DFT results

compound & space group & case & experiment & method & remark & result \\
\hline
Co4SnP & P-6m2 & at 16 GPa & - & GGA-PBE & - & magnetic moment per atom 0.0 Bohr magnetons per atom \\
GeBiGaSe4 & I-4m2 & - & - & PET-MAD-S 1.6 (machine-learned potential) & - & volume 26 Å³/atom \\
HfVAsP & Imm2 & - & - & GGA-PBE & - & density of states within about 0.2 eV of the Fermi energy 0.632 states/eV per atom; mean magnitude of the group velocity on the Fermi surface 2.038 10⁵ m/s; spin polarization near EF -22.51 %; maximum local spin moment 0.550 Bohr magnetons \\
Ge3Pb5C5Sn3 & P3m1 & - & - & PET-OMAD-S (machine-learned potential) & doubtful: it includes the strain energy of another functional's geometry & enthalpy of formation 1.0 eV per atom \\
In3As2Sb & Cm & - & - & GGA-PBE & - & volume 32 Å³/atom \\
InGa3Sb4 & P3m1 & - & - & PET-MAD-S 1.6 (machine-learned potential) & - & lowest ω_opt(Γ) (< 0 if imaginary) 20.94 1/cm \\
Rb2PdC2 & P-3m1 & - & optical gap 2.77 eV (at the absorption edge's inflection point, at an unstated temperature, by diffuse reflectance, on a powder) & GGA-PBEsol & - & calculated band gap 1.5 eV \\
ordered Mg0.75Cd0.125Zn0.125O & P4/mmm & - & - & GLLB-SC & - & directional harmonic mean hole mass ⟨1/mh*⟩⁻¹ 0.660 m₀ \\